At the GGA-PBEsol level, Sn2SiGeO8 in P1 (-0.8% (010) biaxial strain) shows an average volume per atom of 17.9 A^3/atom. According to SCAN, SnC2O6 in C222 (at a pressure of 2.5 GPa) has an average volume per atom of 10.0 A^3/atom. According to DFT-LDA, 4H-zinc monosulfide in P6_3mc (+0.8% (10-10) biaxial strain) has an average volume per atom of 19.1 A^3/atom. When unstrained ZnS (4-layer polytype, P63mc) is measured, the volume is 19.81 Å³/atom (diffraction). At the GGA-PBEsol level, In2GaP3 in P3m1 shows an average volume per atom of 24.1 A^3/atom. According to GGA-PBEsol, MoFeGe in P-62m (remark: not the ground state) has an average volume per atom of 13.3 A^3/atom. According to PET-OMat-S (machine-learned potential), AuAgZn6 in R-3m has an average volume per atom of 15.6 A^3/atom. According to GGA-PBE, V4CoB2Ge in I4/mcm has an average volume per atom of 11.1 A^3/atom. According to PBE+D3(BJ), sodium iodide in Fm-3m (at a pressure of 0.5 GPa) has an average volume per atom of 31.9 A^3/atom. When NaI (Fm-3m) at ambient pressure is measured, the volume is 33.90 Å³/atom (diffraction). According to RPBE, tungsten monophosphide in P6_3mc has an average volume per atom of 16.6 A^3/atom. Experiment gives WP (Pnma) a volume of 14.39 Å³/atom (diffraction). At the rev-vdW-DF2 level, fcc nickel shows an average volume per atom of 10.7 A^3/atom. Experimentally, it has a volume of 10.94 Å³/atom (293 K, diffraction). At the GGA-PBEsol level, Sc4GaN5 in R-3m shows an average volume per atom of 10.8 A^3/atom. According to GGA-PBEsol, Cd2HgZnS4 in Cm has an average volume per atom of 21.9 A^3/atom.